Computed values

Crystal	Space group	System	Theory	Mean atomic volume [Å³ per atom]	experiment
SnGe$_{3}$O$_{7}$	C2, monoclinic	-	MACE-MPA-0+D3(BJ) (machine-learned potential)	12.4	-
CdZn2S2Te	P3m1	+1% biaxial strain in the (11-20) plane	DFT (PBEsol)	24.0	-
Mg$_{4}$As$_{2}$Te	P$\bar{6}$m2, hexagonal	-	PET-OMat-S (machine-learned potential)	30.4	-
YLuO3	R32	-	DFT (PBE)	14.4	-
SbAlPAs	P3m1	-	DFT (PBEsol)	26.1	-
CuIn5Se8	P-42m	-2% biaxial strain in the (001) plane	DFT (PBEsol)	26.5	-
HfTa$_{3}$O$_{8}$	Pmmm, orthorhombic	-3% uniaxial strain along [010]	DFT (PBEsol)	11.7	-
ordered Ge$_{0.625}$Si$_{0.375}$	P3m1, trigonal	-0.8% uniaxial strain along [11-20]	DFT (PBEsol)	21.7	-
Ti$_{2}$NbVN$_{4}$	C2/m, monoclinic	-	DFT (PBEsol)	9.4	-
BaBi2Mn2O8	R-3	-	PBE+U	18.2	-
ordered InP$_{0.4}$As$_{0.4}$Sb$_{0.2}$	R3m, rhombohedral	-	GFN1-xTB (tight binding)	28.5	-
B2 PtAl	-	-	PET-OMat-S (machine-learned potential)	14.8	-
ordered TiNiGe$_{0.5}$Si$_{1.5}$	Pm, monoclinic	+3% biaxial strain in the (001) plane	DFT (PBE)	14.6	-
Ta4Nb3C7	R3m	-2% biaxial strain in the (0001) plane	PET-OMat-S (machine-learned potential)	11.1	-
ScAl$_{2}$N$_{3}$	P6$_{3}$mc, hexagonal	-	DFT (r2SCAN)	11.7	-
Ti	Im-3m	-	MACE-MPA-0 (machine-learned potential)	17.0	volume = 17.68 Å³/atom (298 K, diffraction)